{"formula": "ReO3-type aluminium trifluoride", "case": "neutral F self-interstitial, supercell size: 32 atoms", "xc": "DFT-PBEsol", "largest spin moment on one atom [μB]": 0.703}
{"formula": "chromium phosphorus tetrasulfide (CrPS4)", "sg": "C2/m, #12", "case": "two-dimensional (2D) nanosheet, layer count 2", "xc": "DFT-r2SCAN", "largest spin moment on one atom [μB]": 2.972}
{"formula": "MnCrAl2O4Cl4", "sg": "Fmm2", "xc": "LDA+U", "largest spin moment on one atom [μB]": 3.926}
{"formula": "hafnium(IV) oxide (HfO2)", "sg": "P42/nmc, #137", "case": "neutral Hf vacancy, supercell size: 24 atoms", "xc": "DFT-PBEsol", "largest spin moment on one atom [μB]": 0.547}
{"formula": "HfTi2VO8", "sg": "Cm, #8", "xc": "DFT-PBE", "largest spin moment on one atom [μB]": 0.928, "energy of mixing from Ti3VO8 and Hf3VO8 in the Cm structure [meV/atom]": 10.13}
{"formula": "CaMnO3", "sg": "Pnma", "xc": "DFT (LDA)", "remark": "not the ground state", "largest spin moment on one atom [μB]": 2.539, "experiment": "ordered moment = 2.75 μB (orthorhombic perovskite, for Mn)"}
{"formula": "VTaO4", "sg": "I-4m2", "xc": "AM05", "largest spin moment on one atom [μB]": 1.756}
{"formula": "Mg4MnO5", "sg": "R-3m, #166", "xc": "DFT (LDA)", "largest spin moment on one atom [μB]": 4.451}
{"formula": "Fe2TaVO8", "sg": "Amm2, #38", "xc": "DFT-PBE", "largest spin moment on one atom [μB]": 4.003, "energy of mixing from FeVO4 and FeTaO4 in the Cmcm structure [meV/atom]": 6.170}
{"formula": "NiPtPdAu", "sg": "Cm, #8", "xc": "revPBE", "largest spin moment on one atom [μB]": 0.804}
{"formula": "(101)-oriented NiGa2Se4 surface", "sg": "I-42m, #121", "case": "9.8 Å thick film", "xc": "DFT-PBE", "largest spin moment on one atom [μB]": 1.129}
{"formula": "cubic CoSe2", "sg": "Pa-3", "case": "(001) surface, 5.8 Å film", "xc": "DFT-PBE", "largest spin moment on one atom [μB]": 0.890}
{"formula": "Na3Cl2I", "sg": "P-3m1, #164", "case": "Se-on-I substitution, biaxially strained by +2.4% in the ordered crystal's own (0001) plane, 1 out of 4", "xc": "DFT-PBE", "largest spin moment on one atom [μB]": 0.448}
{"formula": "CdCl2-type NiI2", "sg": "R-3m", "xc": "DFT-PBEsol", "remark": "not the ground state", "largest spin moment on one atom [μB]": 1.248, "experiment": "ordered moment = 1.6 μB (for Ni, 4.2 K, neutron diffraction)"}
{"formula": "(001)-oriented Ba2MnO3 surface", "sg": "C2/c, #15", "case": "12.7 Å thick film", "xc": "DFT-PBE", "remark": "not the ground state", "largest spin moment on one atom [μB]": 3.679}
{"formula": "K5Cl4I", "sg": "C2/m, #12", "case": "neutral Cl vacancy (site 1 of 2), supercell size: 30 atoms", "xc": "DFT-PBEsol", "largest spin moment on one atom [μB]": 0.010}